Computed values

Formula & Space group & Functional & Theoretical band gap [eV] & lab value \\
\hline
KAcSeS & R3m & r²SCAN+rVV10 & 2.93 & - \\
Cs3CrF6 & No. 12 & HSE06 & 5.98 & - \\
LaCo2SnSb & No. 129 & HSE06 & 0.00 & - \\
Pb3GeBr8 & No. 166 & r²SCAN+rVV10 & 2.15 & - \\
AuSbO4 & No. 15 & r²SCAN & 2.43 & - \\
melilite-type strontium magnesium disilicate & - & HSE06 & 6.32 & optical gap 7.0 eV (roughly, between 10 K and room temperature, from the excitation spectra of Eu²⁺) \\
Tl2PaPuS4 & No. 10 & HSE06 & 0.37 & - \\
Ti7Cl16 & No. 14 & HSE06 & 1.08 & - \\
C33H34BLiN2O6 & No. 1 & r²SCAN+rVV10 & 3.74 & - \\
La5PTe4 & No. 139 & HSE06 & 0.00 & - \\
CsAgHgS2 & No. 67 & HSE06 & 2.29 & - \\
BaIn4F12 & No. 229 & r²SCAN & 0.00 & - \\
K2PdAs2 & No. 63 & HSE06 & 1.53 & - \\
MnAlBr6 & C2/m & HSE06 & 1.01 & - \\
K2LiVSe4 & No. 70 & HSE06 & 2.02 & - \\
FeNiPdPt & No. 119 & HSE06 & 0.00 & - \\
CuMnSbO6 & No. 102 & HSE06 & 1.80 & - \\
Ca3Th2UN6 & C2/m & r²SCAN & 0.00 & - \\
Ag2HgCl4 & No. 82 & HSE06 & 2.06 & - \\
Sc2N & No. 186 & HSE06 & 0.00 & - \\
Cs3SI & No. 62 & r²SCAN+rVV10 & 2.25 & - \\
Ba4GaO & No. 31 & r²SCAN & 0.00 & - \\
Li4CoAlO6 & No. 5 & HSE06 & 2.12 & - \\
Ag3CrO4F & No. 215 & HSE06 & 2.47 & - \\
Ca(NH3)2(BH4)2 (calcium borohydride diammoniate) & No. 60 & r²SCAN+rVV10 & 6.15 & - \\
CaMgS2 & No. 166 & r²SCAN & 3.20 & - \\
Ag3RhCl2F6 & No. 12 & HSE06 & 0.00 & - \\
Fe4Ni3Si & Immm & HSE06 & 0.00 & - \\
NbFe4Zn & No. 216 & r²SCAN & 0.00 & - \\
KCdCo2Cl8 & No. 2 & HSE06 & 0.35 & - \\
Ba5Al2Si7 & No. 12 & HSE06 & 0.00 & - \\
Na3V3O8 & No. 12 & HSE06 & 2.95 & - \\